[PET-OMat-S (machine-learned potential)] ordered Ge0.125Si0.875C (space group P3m1): bulk modulus = 205 GPa
[DFT-PBE] ZrSi5N8 (space group I-4) (remark: doubtful): effective mass of electrons = 0.44 m_0
[HSE06@PBE] Ba2YTaF12 (space group C222): calculated Eg = 7.4 eV
[DFT-PBEsol] Ru3PbO8 (space group C2/m), uniaxial [001] strain of -1%: volume per atom = 11 Å3/atom
[HSE06@PBE] Al2Ga4SbPAs4 (space group C2): calculated lowest direct bandgap = 1.307 eV
[DFT-PBEsol] SnZrBa2O6 (space group P4/mmm): volume per atom = 14 Å3/atom
[DFT (r2SCAN)] trigonal GST-225, uniaxial [11-20] strain of +2%, laterally clamped (remark: doubtful: the gap is so narrow that the bands may be inverted): directional harmonic mean hole mass ⟨1/mh*⟩⁻¹ = 0.045 m_0
[DFT-PBEsol] WSSe, ultrathin sheet, in the PtSSe lattice (remark: doubtful): work function φ = 5.0 eV
[DFT-PBE] strontium titanium oxide (SrTiO3) (space group Imma), -1.6% (001) biaxial strain: minimum optical phonon frequency ω_min at the Γ point (imaginary modes negative) = -118.2 1/cm, orientationally averaged electronic relative permittivity εr,∞ = 6.325, long-wavelength refractive index n∞ averaged over polarisation directions = 2.515; vs measured: unstrained SrTiO3 (cubic, Pm-3m): refractive index = 2.41 (298 K); unstrained SrTiO3 (perovskite, Pm-3m): electronic permittivity = 5.2
[GFN1-xTB (tight binding)] Al2PAs (space group P3m1): GH = 32.96 GPa, aggregate Young's modulus Y (VRH) = 85.21 GPa, elastic modulus C11 = 116.7 GPa, elastic modulus C12 = 51.74 GPa, elastic modulus C13 = 35.47 GPa, elastic modulus C33 = 137.2 GPa
[DFT-PBE] Al2B3N3P2 (space group Cm), 5 GPa: effective mass of electrons = 0.46 m_0
[DFT-PBE] ordered Ga0.2Al0.8P (space group I-4m2), +0.5% (001) biaxial strain: volume per atom = 21 Å3/atom
[MACE-MPA-0 (machine-learned potential)] CoNi4Si10 (space group R-3m), -2% uniaxial strain along [0001]: energy difference ΔE with respect to the unstrained lattice = 3.296 meV atom⁻¹, σ (uniaxial, tension positive) = -4.057 GPa
[DFT (LDA)] SnZrSSe3 (space group P3m1): calculated Eg = 0.2 eV
[DFT (r2SCAN)] PbSnSrBaO6 (space group Pmm2) (remark: doubtful): ΔHf = -2.1 eV per atom
[DFT-PBEsol] GaB2N2P (space group P3m1): directional harmonic mean hole mass ⟨1/mh*⟩⁻¹ = 0.371 m_0, GH = 123.9 GPa, aggregate Young's modulus Y (VRH) = 310.3 GPa, elastic modulus C11 = 348.5 GPa, elastic modulus C12 = 163.7 GPa
[DFT-PBEsol] As2SeTe2, ultrathin sheet: valence band maximum below the vacuum level = 4.9 eV
[DFT (LDA)] zirconium(IV) selenide (ZrSe2) (space group P4_2/nmc): density ρ = 6.068 g/cm3, mean nearest-neighbour distance = 2.655 Å, unit cell dimension a = 4.559 Å, unit cell dimension c = 6.560 Å, mean bond length between the Se site and its 2 nearest neighbours = 2.655 Å; vs measured: ZrSe2 (hexagonal, P-3m1): density = 5.48 g/cm³
[vdW-DF] SnZn2SiO6 (space group R3): ΔHf = -2.0 eV per atom
[DFT-PBEsol] Mg2Pb4Se4TeS (space group Amm2): density ρ = 7.012 g/cm3, mean nearest-neighbour distance = 2.770 Å, unit cell dimension a = 6.029 Å, b-axis length = 6.027 Å, unit cell dimension c = 17.63 Å, mean bond length between the Mg site and its 6 nearest neighbours = 2.908 Å
[DFT-PBEsol] nitratine (NaNO3) (space group R-3c) (remark: without LO-TO splitting): top zone-centre optical mode = 1412 1/cm; vs measured: NaNO3 (R-3c): highest zone-centre phonon = 1384 cm⁻¹ (powder, film, micro-Raman)
[BLYP] 9R metallic lithium (space group R-3m), uniaxial [0001] strain of +2%, laterally clamped: minimum optical phonon frequency ω_min at the Γ point (imaginary modes negative) = 103.1 1/cm
[WC] ordered Ga0.5Al0.5N (space group P4/mmm), -0.8% (001) biaxial strain: calculated lowest direct bandgap = 2.170 eV
[DFT-PBE] chalcopyrite copper gallium selenide, +1% (001) biaxial strain (remark: without LO-TO splitting): top zone-centre optical mode = 226 1/cm; vs measured: unstrained CuGaSe2 (chalcopyrite, I-42d): highest zone-centre phonon = 273 cm⁻¹ (single crystal, E mode, Raman)